Calculated properties

[GGA-PBEsol] ZrNiGe [Pnma]: average volume per atom = 15 Å³/atom
[BEEF-vdW] lead bismuth sulfide (PbBi2S4) [R-3m]: average volume per atom = 28 Å³/atom; vs experiment: PbBi2S4 (Pnma): volume = 25.19 Å³/atom (diffraction)
[GGA-PBEsol] yttrium ruthenium fluoride (Y2RuF2) [I4/mmm]: average volume per atom = 16 Å³/atom
[GGA-PBEsol] Nb5W3 [Cmmm]: average volume per atom = 17 Å³/atom
[rMS-RPBEl] barium yttrium silver telluride (BaYAgTe3) [Cmcm]: average volume per atom = 33 Å³/atom; vs experiment: volume = 31.42 Å³/atom (diffraction)
[r2SCAN+D3(BJ)] Zr2TaNbSe4Te4 [C2/m]: average volume per atom = 26 Å³/atom
[GGA-PBEsol] La-Ga-Al compound LaGaAl3 [I4mm]: average volume per atom = 20 Å³/atom
[GGA-PBEsol] Fe-Co-Pt-Ni compound Fe4Co3PtNi2 [Amm2]: average volume per atom = 11 Å³/atom
[PET-OMAD-S (machine-learned potential)] Mg-Sc-Pt compound MgSc2Pt2 [P4/mbm]: average volume per atom = 19 Å³/atom
[DFT-LDA] InGaGe2Te6 [P312]: average volume per atom = 29 Å³/atom
[GGA-PBEsol] SnF3 [Fm-3m]: average volume per atom = 21 Å³/atom
[r2SCAN+SOC] Ca-Au-Bi compound CaAuBi2 [P4/nmm]: average volume per atom = 27 Å³/atom
[r2SCAN meta-GGA] Ga3Al2Sb5 [C2]: average volume per atom = 29 Å³/atom
[SevenNet-0 (machine-learned potential)] La2Ag2O5 [C2/m]: average volume per atom = 16 Å³/atom
[PET-OMat-S (machine-learned potential)] manganese gallium germanide (Mn2Ga2Ge) [P-3m1]: average volume per atom = 15 Å³/atom
[r2SCAN+D3(BJ)] As2SO2 [C2]: average volume per atom = 19 Å³/atom
[r2SCAN+D3(BJ)] Ga4Te2SeS [Pm]: average volume per atom = 27 Å³/atom
[MACE-MPA-0 (machine-learned potential)] Cu-Ag compound Cu5Ag4 [I4/mmm]: average volume per atom = 15 Å³/atom
[GFN1-xTB (tight binding)] Rh-Ru compound RhRu6 [C2/m]: average volume per atom = 14 Å³/atom
[SevenNet-0 (machine-learned potential)] Ga2AlAs2P [F222]: average volume per atom = 18 Å³/atom
[GGA-PBEsol] La2WO6 [Pmn21]: average volume per atom = 15 Å³/atom; vs experiment: volume = 15.04 Å³/atom (298 K, diffraction)
[GGA-PBEsol] HfTi2Fe3Ir2RhGa3 [Cm]: average volume per atom = 13 Å³/atom
[PET-OMAD-S (machine-learned potential)] InAlBP3 [P3m1]: average volume per atom = 19 Å³/atom
[HSE06 hybrid DFT] MgZn4Se4S [C2]: average volume per atom = 23 Å³/atom